LDA predicts that potassium thallium lead chloride (KTlPb2Cl6) (R3, no. 146) (remark: doubtful: it relaxed to a cell whose proportions differ from the given one's by over 8%) has an elastic tensor component C44 of 2.66 GPa, a Poisson's ratio (Voigt–Reuss–Hill average) of 0.408, a vL (polycrystal) of 1.986 km/s, a polycrystalline shear wave velocity of 0.784 km/s and a Debye temperature derived from elastic moduli of 85.18 K.

PBEsol gives cesium silver cerium chloride (CsAg2CeCl6) (R3, no. 146) an elastic tensor component C44 of 5.22 GPa, a maximum local spin moment of 0.972 μB, a Poisson's ratio (Voigt–Reuss–Hill average) of 0.403, a vL (polycrystal) of 2.908 km/s, a polycrystalline shear wave velocity of 1.173 km/s and a Debye temperature derived from elastic moduli of 130.3 K.

EAM (force field) gives intermetallic Ti4PtCu (P4/mmm, no. 123) an elastic tensor component C44 of 79.41 GPa, a Poisson's ratio (Voigt–Reuss–Hill average) of 0.382, a vL (polycrystal) of 4.649 km/s, a polycrystalline shear wave velocity of 2.030 km/s and a Debye temperature derived from elastic moduli of 269.0 K.

PET-OMAD-S (machine-learned potential) predicts that LaTaNbIr2 (I-4m2) has an elastic tensor component C44 of 33.96 GPa, a Poisson's ratio (Voigt–Reuss–Hill average) of 0.366, a vL (polycrystal) of 4.148 km/s, a polycrystalline shear wave velocity of 1.907 km/s and a Debye temperature derived from elastic moduli of 232.5 K.

PBEsol gives intermetallic Nb3Mo5 (P4mm, no. 99) an elastic tensor component C44 of 76.36 GPa, a Poisson's ratio (Voigt–Reuss–Hill average) of 0.324, a vL (polycrystal) of 6.156 km/s, a polycrystalline shear wave velocity of 3.141 km/s and a Debye temperature derived from elastic moduli of 415.2 K.

MACE-MPA-0 (machine-learned potential) predicts that titanium niobium gallium nitride (Ti3NbGa2N2) (P3m1, no. 156) has an elastic tensor component C44 of 104.0 GPa, a Poisson's ratio (Voigt–Reuss–Hill average) of 0.253, a vL (polycrystal) of 6.776 km/s, a polycrystalline shear wave velocity of 3.897 km/s and a Debye temperature derived from elastic moduli of 543.4 K.

PET-OMAD-S (machine-learned potential) gives intermetallic Hf2MoRu (P4/mmm, no. 123) an elastic tensor component C44 of 44.77 GPa, a Poisson's ratio (Voigt–Reuss–Hill average) of 0.357, a vL (polycrystal) of 4.173 km/s, a polycrystalline shear wave velocity of 1.970 km/s and a Debye temperature derived from elastic moduli of 256.3 K.

PET-OMat-S+D3(BJ) (machine-learned potential) predicts that Be2Cd2S3Se (R3m, no. 160) has an elastic tensor component C44 of 18.09 GPa, a Poisson's ratio (Voigt–Reuss–Hill average) of 0.336, a vL (polycrystal) of 4.806 km/s, a polycrystalline shear wave velocity of 2.389 km/s and a Debye temperature derived from elastic moduli of 294.4 K.

PET-OMat-S (machine-learned potential) gives gallium aluminum indium nitride (Ga2AlIn2N5) (R3m, no. 160) an elastic tensor component C44 of 64.02 GPa, a Poisson's ratio (Voigt–Reuss–Hill average) of 0.271, an empirically predicted hardness HV of 11.86 GPa, a vL (polycrystal) of 6.528 km/s, a polycrystalline shear wave velocity of 3.662 km/s and a Debye temperature derived from elastic moduli of 513.2 K.

SevenNet-l3i5 (machine-learned potential) gives Sc2Sr2Si2O (I4/mmm, no. 139) an elastic tensor component C44 of 27.13 GPa, a Poisson's ratio (Voigt–Reuss–Hill average) of 0.285, a vL (polycrystal) of 5.137 km/s, a polycrystalline shear wave velocity of 2.819 km/s and a Debye temperature derived from elastic moduli of 331.8 K.

PET-OMAD-S (machine-learned potential) predicts that rubidium rhodium sulfide (RbRhS2) (P-3m1, no. 164) has an elastic tensor component C44 of 30.41 GPa, a Poisson's ratio (Voigt–Reuss–Hill average) of 0.281, a vL (polycrystal) of 4.833 km/s, a polycrystalline shear wave velocity of 2.665 km/s and a Debye temperature derived from elastic moduli of 321.7 K.

PET-OMat-S (machine-learned potential) gives indium gallium aluminum nitride (InGa2Al2N5) (I-4m2, no. 119) an elastic tensor component C44 of 128.8 GPa, a Poisson's ratio (Voigt–Reuss–Hill average) of 0.259, an empirically predicted hardness HV of 14.22 GPa, a vL (polycrystal) of 7.462 km/s, a polycrystalline shear wave velocity of 4.253 km/s and a Debye temperature derived from elastic moduli of 613.6 K.

PET-OMAD-S (machine-learned potential) predicts that LaCuAl5 (P4/mmm) has an elastic tensor component C44 of 33.12 GPa, a Poisson's ratio (Voigt–Reuss–Hill average) of 0.290, a vL (polycrystal) of 5.386 km/s, a polycrystalline shear wave velocity of 2.929 km/s and a Debye temperature derived from elastic moduli of 367.0 K.

PET-OMat-S (machine-learned potential) predicts that calcium nickel zinc silicide (CaNiZnSi2) (I-4m2, no. 119) has an elastic tensor component C44 of 67.35 GPa, a Poisson's ratio (Voigt–Reuss–Hill average) of 0.247, a vL (polycrystal) of 6.071 km/s, a polycrystalline shear wave velocity of 3.520 km/s and a Debye temperature derived from elastic moduli of 457.6 K.

Stillinger-Weber (force field) gives cadmium mercury sulfide (Cd7HgS8) (P3m1, no. 156) an elastic tensor component C44 of 36.06 GPa, a Poisson's ratio (Voigt–Reuss–Hill average) of 0.239, a vL (polycrystal) of 4.688 km/s, a polycrystalline shear wave velocity of 2.745 km/s and a Debye temperature derived from elastic moduli of 310.4 K.

PET-OMAD-S (machine-learned potential) gives strontium silver arsenide (SrAgAs) (P63/mmc, no. 194) an elastic tensor component C44 of 29.00 GPa, a Poisson's ratio (Voigt–Reuss–Hill average) of 0.245, a vL (polycrystal) of 3.944 km/s, a polycrystalline shear wave velocity of 2.293 km/s and a Debye temperature derived from elastic moduli of 262.2 K. Experiment gives SrAgAs (P63/mmc) a Debye temperature of 220 K (single crystal, calorimetric, low-temperature Cp/T fit with T^3 and T^5 terms).